Calculated properties

Mo5Ru3Ni2 (Cm), at 7.5 GPa by r2SCAN+rVV10 -> D(E) averaged from about 0.2 eV below to about 0.2 eV above EF 0.866 states/eV per atom
Co5Ru4 (I4/mmm), on the lattice of Co5Pt4 by DFT (PBEsol) -> D(E) averaged from about 0.2 eV below to about 0.2 eV above EF 1.658 states/eV per atom, spin polarisation near the Fermi level -10.20 %, highest spin moment of any atom 1.187 μ_B
orthorhombic Cr3Fe5 (Cmmm, no. 65), +1% biaxial strain in the (001) plane by r2SCAN meta-GGA (remark: doubtful) -> D(E) averaged from about 0.2 eV below to about 0.2 eV above EF 1.011 states/eV per atom, spin polarisation near the Fermi level -31.02 %, highest spin moment of any atom 2.401 μ_B
orthorhombic Ti3MoCo2Si3 (Amm2, no. 38) by r2SCAN+rVV10 -> D(E) averaged from about 0.2 eV below to about 0.2 eV above EF 0.541 states/eV per atom
monoclinic PbSi4C4Sn (Cm, no. 8) by DFT (PBEsol) -> D(E) averaged from about 0.2 eV below to about 0.2 eV above EF 0.153 states/eV per atom
orthorhombic InGaB4 (Immm, no. 71) by MS2 -> D(E) averaged from about 0.2 eV below to about 0.2 eV above EF 0.179 states/eV per atom
rhombohedral NbPtNi2Al4 (R3m, no. 160) by DFT (PBEsol) -> D(E) averaged from about 0.2 eV below to about 0.2 eV above EF 0.437 states/eV per atom
rhombohedral Sc2InTe (R-3m, no. 166) by r2SCAN meta-GGA -> D(E) averaged from about 0.2 eV below to about 0.2 eV above EF 0.458 states/eV per atom, mean magnitude of the group velocity on the Fermi surface 4.465 10⁵ m/s, G_VRH 29.49 GPa, Hill-averaged Young's modulus 76.59 GPa, C11 95.39 GPa, C12 34.08 GPa
tetragonal LuZr4TiGe4 (P4/m, no. 83) by DFT (PBEsol) -> D(E) averaged from about 0.2 eV below to about 0.2 eV above EF 0.939 states/eV per atom, G_VRH 78.10 GPa, Hill-averaged Young's modulus 194.0 GPa, C11 229.3 GPa, C12 70.26 GPa, C13 85.15 GPa
Mo2NbTe6 (C2/m) by TM -> D(E) averaged from about 0.2 eV below to about 0.2 eV above EF 0.267 states/eV per atom
tetragonal PtAuNiGa (P4/nmm, no. 129) by DFT (PBEsol) -> D(E) averaged from about 0.2 eV below to about 0.2 eV above EF 0.456 states/eV per atom
tetragonal Mg2Cd3SeTe4 (I4mm, no. 107) by r2SCAN-L -> D(E) averaged from about 0.2 eV below to about 0.2 eV above EF 0.252 states/eV per atom
trigonal TiNbNi2Cu2 (P-3m1, no. 164) by r2SCAN meta-GGA -> D(E) averaged from about 0.2 eV below to about 0.2 eV above EF 0.937 states/eV per atom
RuCo2Ni2Al5 (R3m) by r2SCAN meta-GGA -> D(E) averaged from about 0.2 eV below to about 0.2 eV above EF 0.239 states/eV per atom, spin polarisation near the Fermi level 22.24 %, highest spin moment of any atom 1.123 μ_B
D019 Fe3Ge (P63/mmc, no. 194) by TASK -> D(E) averaged from about 0.2 eV below to about 0.2 eV above EF 0.501 states/eV per atom, spin polarisation near the Fermi level -34.90 %, highest spin moment of any atom 2.755 μ_B [measured: ordered moment 2 μB (hexagonal kagome, Mn3Sn type, for Fe)]
rhombohedral Lu3RhO (R-3c, no. 167) by vdW-DF-C09 -> D(E) averaged from about 0.2 eV below to about 0.2 eV above EF 0.869 states/eV per atom
Sr2CoAuIn4 (Amm2) by r2SCAN+rVV10 -> D(E) averaged from about 0.2 eV below to about 0.2 eV above EF 0.583 states/eV per atom
tetragonal FeNi5 (P4/mmm, no. 123), +3% biaxial strain in the (001) plane, other dimensions held by EV93 -> D(E) averaged from about 0.2 eV below to about 0.2 eV above EF 1.235 states/eV per atom, spin polarisation near the Fermi level -73.32 %, highest spin moment of any atom 2.755 μ_B
tetragonal CoAg2Cu (P4/mmm, no. 123), on the lattice of CoPt2Cu by DFT (PBEsol) -> D(E) averaged from about 0.2 eV below to about 0.2 eV above EF 0.903 states/eV per atom, spin polarisation near the Fermi level -71.85 %, G_VRH 58.24 GPa, Hill-averaged Young's modulus 158.8 GPa, C11 265.2 GPa, C12 134.8 GPa
trigonal TiMoTaC3 (P3m1, no. 156), at 4 GPa by DFT-LDA -> D(E) averaged from about 0.2 eV below to about 0.2 eV above EF 0.399 states/eV per atom
IrCoPb2 (P4/mmm) by TASK -> D(E) averaged from about 0.2 eV below to about 0.2 eV above EF 0.493 states/eV per atom, mean magnitude of the group velocity on the Fermi surface 5.090 10⁵ m/s, spin polarisation near the Fermi level -19.75 %, highest spin moment of any atom 1.862 μ_B
NbPt (Pmma), +4.5% shear strain between [001] and [100] by mBEEF -> D(E) averaged from about 0.2 eV below to about 0.2 eV above EF 0.842 states/eV per atom, mean magnitude of the group velocity on the Fermi surface 3.952 10⁵ m/s
BaIrRh2In4 (R-3m), +4.5% biaxial strain in the (11-20) plane, other dimensions held by optB88-vdW -> D(E) averaged from about 0.2 eV below to about 0.2 eV above EF 0.589 states/eV per atom
tetragonal Ti4RuRh (P4/mmm, no. 123), on the lattice of Zr4RuRh by DFT (PBEsol) -> D(E) averaged from about 0.2 eV below to about 0.2 eV above EF 1.196 states/eV per atom